| Crystal | Space group | Method | Remark | Maximum zone-center phonon frequency (no LO-TO splitting) [cm-1] | lab value |
|---|---|---|---|---|---|
| cubic LiBiHf₂O₆ | Fm3̄m, cubic | MACE-MPA-0 (machine-learned potential) | without LO-TO splitting | 875 | - |
| trigonal TaNb₂C₃ | P3̄m1, trigonal | MACE-MPA-0 (machine-learned potential) | without LO-TO splitting | 626 | - |
| fluorite-type plumbous fluoride | - | DFT-PBE | doubtful; without LO-TO splitting | 232 | highest zone-centre phonon 257 cm⁻¹ (300 K, Raman scattering) |
| CuAg2Sn | Fm-3m | DFT-PBE | without LO-TO splitting | 134 | - |